DFT results

We ran r²SCAN on SnPbTi2O6 [I4mm] and found that its ⟨ε_∞⟩ is 5.951 and its directionally averaged long-wavelength refractive index is 2.439.
When TiSeTe [P6_3mc] (at the lattice parameters of ZrSeTe) is calculated with HSE06+D3(BJ) (remark: doubtful: the gap is so narrow that the bands may be crossed or inverted), the computed electronic band gap is 0.1 eV.
We ran r²SCAN-L on half-Heusler TiCoSb [F-43m] (-2% uniaxial strain along [110]) and found that its energy relative to the unstrained structure is 4.494 meV/atom and its applied uniaxial stress (σ > 0 for tension) is -3.965 GPa.
We ran AM05 on Ga3AlP3As [Cm] (remark: doubtful: it includes the strain energy of another functional's geometry) and found that its ΔE_f is -0.4 eV/atom.
When In2Ga2AlP5 [I-4m2] is calculated with HSE06 (remark: doubtful), the effective mass of electrons is 0.19 mₑ.
We ran HSE06 on Lu2PdAg [P4/mmm] (+1.5% [110] uniaxial strain) and found that its computed electronic band gap is 0.0 eV.
We ran evGW0@r²SCAN on Ba3PdO4 [I4/mmm] and found that its computed electronic band gap is 3.3 eV.
We ran AM05 on TiVSi [P4/nmm] ([100] axis strained by +2%, remaining dimensions unchanged) and found that its computed electronic band gap is 0.0 eV.
When KLaTi2O6 [C2/m] is calculated with PBEsol, the lowest zone-centre optic mode frequency (negative when imaginary) is 37.81 cm⁻¹, the ⟨ε_∞⟩ is 3.759 and the directionally averaged long-wavelength refractive index is 1.939.
We ran PBEsol on magnesium dicarbide (MgC2) [P4_2/mnm] ((001) in-plane biaxial strain of +0.5%) (remark: without LO-TO splitting) and found that its maximum zone-center phonon frequency (no LO-TO splitting) is 1924 cm⁻¹.
When Ti3Au [P4/mmm] is calculated with HSE12s, the computed electronic band gap is 0.0 eV. When Ti3Au (A15, Pm-3n) is measured, the band gap is 0 eV (a metal, no gap).
We ran PBEsol on Cs2GeF2Cl4 [I4/mmm] (+3% biaxial strain in the (001) plane) and found that its energy relative to the unstrained structure is 1.901 meV/atom and its mean in-plane stress σ_∥ (positive = tensile) is 0.344 GPa.
When CaZn4SeTe4 [Imm2] is calculated with r²SCAN, the direction-averaged hole mass m_h (harmonic mean) is 0.676 mₑ.
We ran PBEsol on MgNaAgSnS4 [I-4] and found that its static ε_r is 8.
When TiAl7 [P2/m] is calculated with TPSS, the V/N is 16 Å³ per atom.
We ran LAK on Cs2CuPbF6 [Fm-3m] (on the lattice of Cs2AgPbF6) and found that its DOS within ~0.2 eV of E_F is 0.424 states/eV per atom, its spin polarization ratio near the Fermi energy is -100 % and its maximum spin magnetic moment on a single atom is 0.762 Bohr magnetons.
When In2PAs [P3m1] (-1.2% biaxial strain in the (0001) plane) is calculated with r²SCAN (remark: without LO-TO splitting), the maximum zone-center phonon frequency (no LO-TO splitting) is 331 cm⁻¹.
We ran r²SCAN on NiAgAl2 [Fm-3m] and found that its dimensionless electron–phonon coupling λ_el-ph is 0.300 and its electronic mean free path ℓ at room temperature is 17.62 nm.
When Ga2InNSbAs [Cm] is calculated with r²SCAN, the DOS within ~0.4 eV of E_F is 0.046 states/eV per atom, the maximum phonon frequency at Γ (simulation cell) is 591.2 cm⁻¹ and the enthalpy of mixing ΔH_mix from the Imm2 end members Ga2InNSb2 and Ga2InNAs2 is 18.21 meV/atom.
We ran r²SCAN+D3(BJ) on FrLiHgTeSe [C222_1] and found that its effective mass of electrons is 0.15 mₑ.
When MgBeZn2S4 [R3m] is calculated with LAK, the direction-averaged hole mass m_h (harmonic mean) is 0.623 mₑ.
When GaPbIO6 [P312] ((0001) in-plane biaxial strain of +0.5%) is calculated with HSE06, the computed electronic band gap is 3.0 eV.
When silver aluminum disulfide (AgAlS2) [R-3m] (-3.6% [1-100] uniaxial strain) is calculated with r²SCAN50, the computed minimum direct band gap is 5.565 eV. In experiments on unstrained AgAlS2 (I-42d), the band gap is 3.13 eV (single crystal, room-temperature gap).
When GaAlP2 [P2/m] is calculated with r²SCAN, the V/N is 21 Å³ per atom.